First-principles data

Calculations on NaFeCuAs$_2$ [I$\bar{4}$m2] with DFT (r2SCAN) yield a bulk modulus of 32 GPa.
Calculations on Ce3U2O10 [Immm] with r2SCAN+U yield a formation energy of -3.8 eV per atom.
With r2SCAN+U, we obtain for Ba$_3$MnNb$_2$O$_9$ [P$\bar{3}$m1] a largest atomic moment of 4.23 μB, a magnetisation of 0.00 T and a lead of parallel spins over the best other order of -4.1 meV per magnetic atom. Experimentally, it has an ordered moment of 4.91 μB (for Mn, 1.5 K, neutron powder diffraction) and a saturation moment per atom of 0.3267 μB (polycrystal, in a saturating field, 1.5 K, dc magnetization up to 35 T).
With DFT-PBE, we obtain for MgZr$_2$Cu$_3$ [P$\bar{3}$m1] a formation energy of -0.1 eV per atom.
Calculations on Ca$_2$BC$_2$N$_2$(CN) [R3m] with DFT (r2SCAN) yield a magnetic moment of 0.0 μB per atom.
Calculations on Mg$_3$Ti$_4$V$_2$N$_9$ [I4$_1$/a] with DFT (r2SCAN) yield a bulk modulus of 228 GPa.
Calculations on La$_2$MoN$_4$ [P2$_1$] with hybrid DFT (HSE06) yield a calculated least direct gap of 3.02 eV.
Calculations on PbHfO$_3$ [R3c] with hybrid DFT (HSE06) yield a calculated band gap of 4.2 eV. As measured, PbHfO3 (perovskite, Pbam) has a band gap of 3.4 eV (optical measurement).
Calculations on Nb$_2$Co$_4$AlSi [P4/mmm] with DFT (r2SCAN) yield a magnetic moment of 0.6 μB per atom.
With hybrid DFT (HSE06), we obtain for MgScGaO$_4$ [R3m] a calculated band gap of 5.0 eV.
With hybrid DFT (HSE06), we obtain for RbBeSb [C2/m] a calculated least direct gap of 1.47 eV.
Calculations on 9R perovskite BaSiO$_3$ with DFT (r2SCAN) yield a density of 5.98 g/cm³, an energy above competing phases of 256 meV/atom and a cohesive energy of 6.03 eV/atom. As measured, BaSiO3 (orthorhombic, P212121) has a density of 4.399 g/cm³ (298 K).
With DFT (r2SCAN), we obtain for LiTbMgHg4 [P4/nmm] (remark: 4f moments left out) a magnetic moment of 0.0 μB per atom.
With DFT (r2SCAN), we obtain for HgCr$_2$Se$_4$ [Imma] a formation energy of -0.6 eV per atom.
Calculations on spinel CuCr$_2$S$_4$ with DFT (r2SCAN) yield a calculated band gap of 0.0 eV. Experimentally, it has a band gap of 0 eV (spinel, metallic, no gap).
With DFT (r2SCAN), we obtain for RuP4H4 [C2/m] a density of 3.58 g/cm³, an energy above competing phases of 88 meV/atom, a cohesive energy of 3.45 eV/atom and a states at Fermi level of 0.09 per eV per atom.
With DFT (LDA), we obtain for Zr$_2$NiAl$_3$ [P6$_3$/mmc] (compare: mixture) a volume in LDA of 15.75 Å³ per atom, a formation energy in LDA of -0.600 eV per atom and a largest moment on an atom in LDA of 0.00 μB.
Calculations on NaScF4 [P3] with DFT (r2SCAN) yield a formation energy of -3.8 eV per atom.
Calculations on Sm$_5$CuBi$_3$ [P6$_3$/mcm] with DFT (r2SCAN) (remark: 4f moments left out; the magnetic order is undecided) yield a largest atomic moment of 0.04 μB, a magnetisation of 0.02 T, a size of the spin polarisation at Fermi level of 8 % and a lead of parallel spins over the best other order of 0.0 meV per magnetic atom.
With DFT (r2SCAN), we obtain for KCaBi [Pnma] a density of 4.20 g/cm³ and a cohesive energy of 2.62 eV/atom.
Calculations on YV2Al4 [I4/mmm] with DFT (r2SCAN) yield a magnetic moment of 0.0 μB per atom.
Calculations on La4O4Se3 [Amm2] with HSE06+D3 yield a calculated least direct gap of 2.20 eV, a density of 6.41 g/cm³ and an energy above competing phases of -27 meV/atom. Experiment gives La4O4Se3 (Amm2) a band gap of 1.89 eV (diffuse reflectance) and a density of 6.18 g/cm³ (X-ray density).
With r2SCAN+rVV10, we obtain for Cs$_2$GdGaSe$_4$ [Fddd] a magnetic moment of 0.9 μB per atom.
With hybrid DFT (HSE06), we obtain for Y$_2$Te$_3$ [Fddd] a calculated band gap of 1.2 eV.
With r2SCAN+rVV10, we obtain for AgHgSbSe$_3$ [Cmc2$_1$] a formation energy of -0.2 eV per atom.
Calculations on hexagonal MnFeP [P-62m] (transition: Curie) with PBE force theorem, mean field yield a mean-field Curie temperature by the force theorem of 1193 K.
Calculations on Tl$_4$PbTe$_3$ [R$\bar{3}$m] with r2SCAN+rVV10 yield a magnetic moment of 0.0 μB per atom.
Calculations on PrMg$_3$Zn$_4$ [Im$\bar{3}$m] with DFT (r2SCAN) yield a volume of 20 Å³ per atom.
With DFT (r2SCAN), we obtain for Fe$_2$Al$_3$Si [Fd$\bar{3}$m] a density of 4.75 g/cm³, an energy above competing phases of 8 meV/atom, a cohesive energy of 4.38 eV/atom and a states at Fermi level of 0.32 per eV per atom.
Calculations on LaPtBH [P4/nmm] with DFT (r2SCAN) yield a shear modulus of 63 GPa and a Young's modulus of 161 GPa.
With DFT (r2SCAN), we obtain for Tl$_2$CaO$_2$ [R$\bar{3}$m] a calculated band gap of 2.1 eV.
With DFT (r2SCAN), we obtain for Tl$_4$SnTe$_3$ [I4/mcm] a formation energy of -0.3 eV per atom.